Calculated properties

| Compound | Space group | System | Functional | Result | measured |
|---|---|---|---|---|---|
| 8H-SiC | P6₃mc | -4.5% uniaxial deformation along [0001] | r²SCAN | volume 10 A^3/atom | unstrained SiC (8-layer polytype, P63mc): volume 10.34 Å³/atom (diffraction) |
| BaSrZrTiO6 | Pmm2 | +3% biaxial strain in the (001) plane | rSCAN | calculated minimum direct band gap 2.952 eV | - |
| orthorhombic Hf3 Nb1 O8 | Amm2 | under biaxial strain of +1.5% in the (001) plane | WC | volume 11 A^3/atom | - |
| trigonal Re1 Ta1 Te4 | P-3m1 | at 6 GPa | SCAN | DOS within ~0.4 eV of EF 0.715 states/eV per atom | - |